Simulation summary

compound	space group	system	experiment	method	result
PdCo4Mn	P2/m, monoclinic	Au_Pd defect, 1 in 6	-	r2SCAN	electronic density of states near the Fermi level (within about 0.4 eV) 0.685 states/eV per atom; spin polarization P close to the Fermi level -59.23 %; total magnetic moment per cell 68.37 μB; largest on-site spin moment 3.766 μB
Al2Mo4WTa	R-3m, rhombohedral	Hf_Ta defect, 1 in 4	-	HSE06	electronic density of states near the Fermi level (within about 0.4 eV) 0.787 states/eV per atom
CuAg8	P-3m1, trigonal	Cu_i^0 defect, 36-atom cell	-	r²SCAN+SOC	electronic density of states near the Fermi level (within about 0.4 eV) 0.269 states/eV per atom
ZnRu6V5	Cmmm, orthorhombic	-	-	WC	electronic density of states near the Fermi level (within about 0.4 eV) 1.092 states/eV per atom
Mo13Ti3	Amm2, orthorhombic	Hf_Ti defect (next to 12 Mo and 2 Ti), 1 in 6	-	r2SCAN	electronic density of states near the Fermi level (within about 0.4 eV) 0.603 states/eV per atom
Sc4As3Te	Cmmm, orthorhombic	-	-	HSE06	electronic density of states near the Fermi level (within about 0.4 eV) 0.233 states/eV per atom
GeSiCSn	Pmc21, orthorhombic	P_Si defect, 1 in 8	-	r2SCAN	electronic density of states near the Fermi level (within about 0.4 eV) 0.123 states/eV per atom
Pt2Se3Te	P1	neutral Pt-on-Te antisite (site 2 of 2), 36-atom cell	-	HISS	electronic density of states near the Fermi level (within about 0.4 eV) 0.095 states/eV per atom
Cu5Si2S7	P1, triclinic	-	-	HISS	electronic density of states near the Fermi level (within about 0.4 eV) 0.313 states/eV per atom
double perovskite OsNiBa2O6	-	-	ordered moment 2.13 μB (for Ni, 5 K, neutron powder diffraction in 45 kOe)	MS1	electronic density of states near the Fermi level (within about 0.4 eV) 0.358 states/eV per atom; spin polarization P close to the Fermi level 92.53 %; largest on-site spin moment 1.740 μB
dizirconium silicide	P31m, trigonal	Sn_Si defect (site 1 of 2), 1 in 9	-	LDA	electronic density of states near the Fermi level (within about 0.4 eV) 0.829 states/eV per atom
Sn3Pd2RuMg3	P-62m, hexagonal	-	-	r2SCAN	electronic density of states near the Fermi level (within about 0.4 eV) 0.401 states/eV per atom
Y2IrGa3	P63/mmc	-	-	TASK	electronic density of states near the Fermi level (within about 0.4 eV) 0.312 states/eV per atom
Ba3Mg4La	P4/mmm	Zr substituting for La, 1 in 4	-	r2SCAN	electronic density of states near the Fermi level (within about 0.4 eV) 0.938 states/eV per atom
Ni6AuAg3In2	P3m1	neutral In vacancy (13-fold site), 36-atom cell	-	PBEsol	electronic density of states near the Fermi level (within about 0.4 eV) 1.158 states/eV per atom
Ni7Pd	P4/mmm, tetragonal	Cu_Ni defect (site 2 of 4), 7.14% Cu	-	PBEsol	electronic density of states near the Fermi level (within about 0.4 eV) 1.502 states/eV per atom; spin polarization P close to the Fermi level -59.14 %; total magnetic moment per cell 8.213 μB; largest on-site spin moment 0.691 μB